orthorhombic InAlPAs (Pmm2), -1.5% uniaxial deformation along [001] | HSE06 hybrid DFT | calculated band gap 1.67 eV
monoclinic BaSrMgB$_{2}$S$_{6}$ (Cm), +2% (100) biaxial strain | r2SCAN meta-GGA (remark: without LO-TO splitting) | highest zone-center phonon frequency 850 cm-1
rhombohedral YFeB$_{2}$O$_{6}$ (R-3) | r2SCAN+rVV10 (remark: not the ground state) | net magnetic moment 0.50 μB/atom
hexagonal AgRhO$_{2}$ (P6$_{3}$/mmc) | PET-MAD-S 1.6 (machine-learned potential) | mean lattice thermal conductivity at 300 K 56.13 W/(m K) | lattice thermal conductivity across the c axis at 300 K 67.26 W/(m K) | lattice thermal conductivity along the c axis at 300 K 33.88 W/(m K) | mean lattice thermal conductivity at 300 K with a single isotope of each element 56.81 W/(m K)
monoclinic La$_{3}$Tl$_{3}$S$_{3}$TeSe$_{2}$ (Cm), +3.6% shear, axes [100] and [010] | HSE06 hybrid DFT | calculated smallest direct gap 2.520 eV | energy relative to the unstrained cell 2.970 meV/atom | shear stress 0.823 GPa
tetragonal Mg$_{2}$Y$_{6}$Ga$_{3}$Si (I4mm), -0.8% (001) biaxial strain | r2SCAN meta-GGA | lowest optical phonon at the zone centre (negative if imaginary) 76.40 cm⁻¹
ScAlPAs (Cm) | MVS | hole mass (harmonic mean over directions) 1.315 m_e
TiFeCoSi (I-4m2) | TM | net magnetic moment 0.25 μB/atom; vs measured: TiFeCoSi (F-43m): saturation moment per atom 0.3108 μB (magnetometry)
SrMg2Ti2O7 (Imm2) | GGA-PBEsol | formation energy -3.04 eV/atom
triclinic Ga$_{4}$TeS$_{3}$H$_{4}$ (P1) | HISS | calculated band gap 2.52 eV
cubic PdZn$_{7}$ (Fm-3m) | HSE06 hybrid DFT | calculated band gap 0.00 eV
NiAl2 (P-62m) | HSE03 | density of states within about 0.2 eV of the Fermi level 0.315 states/eV per atom
Zr4CN2O (P2/m) | revTPSS | density of states within about 0.2 eV of the Fermi level 0.296 states/eV per atom
tetragonal HgSnBi$_{2}$ (I-42d) | GGA-PBEsol | density of states within about 0.2 eV of the Fermi level 0.176 states/eV per atom
rhombohedral PSeBr (R3m) | rev-vdW-DF2 | density 4.367 g/cm³ | mean distance to the nearest neighbour 2.601 Å | lattice constant a 3.651 Å | lattice constant c 18.76 Å | mean distance from the P site to its 6 nearest neighbours 2.640 Å
orthorhombic RhPdZnGa (Cmm2) | GGA-PBEsol | volume 13.6 Å³/atom
Dy4Pt4BiSb3 (P-43m) | PBEsol+U+SOC (remark: doubtful: it includes the strain energy of another functional's geometry) | energy of mixing from DyPtSb and DyPtBi in the F-43m structure 8.608 meV/atom
cubic MnCoNiSn (F-43m), keeping the MnCoNiAl lattice | LDA+SOC | net magnetic moment 1.01 μB/atom; vs measured: unstrained MnCoNiSn (F-43m): saturation moment per atom 1.2 μB (5 K, magnetisation isotherm to 50 kOe)
monoclinic MgGeP$_{2}$O$_{8}$ (C2/m) | MACE-MPA-0+D3(BJ) (machine-learned potential) | formation energy -2.41 eV/atom
cubic FeGaPb (F-43m) | GGA-PBEsol (remark: not the ground state) | net magnetic moment 0.60 μB/atom
tetragonal Ba$_{2}$P (I4/mmm) | GGA-PBEsol | density of states within about 0.2 eV of the Fermi level 0.564 states/eV per atom | shear modulus (Hill average) 17.30 GPa | Young's modulus (Hill average) 43.84 GPa | elastic constant C11 56.69 GPa | elastic constant C12 5.58 GPa | elastic constant C13 21.81 GPa
rhombohedral Pb$_{2}$Ge$_{2}$STe$_{3}$ (R3m), under biaxial strain of +3.6% in the (0001) plane, other dimensions fixed | HSE06 hybrid DFT | calculated smallest direct gap 1.342 eV | energy relative to the unstrained cell 21.82 meV/atom | mean in-plane stress, positive in tension 3.061 GPa
BaHN (Cmcm) | GGA-PBEsol | mean electronic relative permittivity 4.821 | long-wavelength refractive index (mean over directions) 2.196
Re5S6Se4 (Cm) | r2SCAN+D3(BJ) | density of states within about 0.4 eV of the Fermi level 0.343 states/eV per atom
Cd2MgCaSe4 (P2/m) | WC | mean electron effective mass 0.22 m_e
tetragonal Zr$_{4}$Nb$_{4}$SiGe$_{3}$ (I4mm) | r2SCAN+SOC | volume 18.6 Å³/atom
trigonal Ca$_{2}$MgO$_{3}$ (P-3m1) | r2SCAN+D4 | volume 12.2 Å³/atom
tetragonal MoCu$_{3}$Zn$_{2}$ (P4/mmm) | PET-OMat-S (machine-learned potential) (remark: without LO-TO splitting) | highest zone-center phonon frequency 228 cm-1
TaPd3 (Fmmm) | GGA-PBEsol | density of states within about 0.4 eV of the Fermi level 0.389 states/eV per atom
cubic VFeSb | r2SCAN meta-GGA | lattice constant a 5.752 Å | density 7.977 g/cm³ | mean distance to the nearest neighbour 2.491 Å | mean distance from V to its 4 nearest neighbours 2.491 Å; vs measured: a = 5.82 Å (powder)
Cd3PbSe4 (Pmmm), on the lattice of Ca3PbSe4 | r2SCAN meta-GGA | mean distance to the nearest neighbour 2.944 Å | mean distance from the Cd site to its 6 nearest neighbours 2.980 Å
rhombohedral PbZn$_{3}$S$_{2}$Te$_{2}$ (R3m) | vdW-DF-cx | density of states within about 0.2 eV of the Fermi level 0.213 states/eV per atom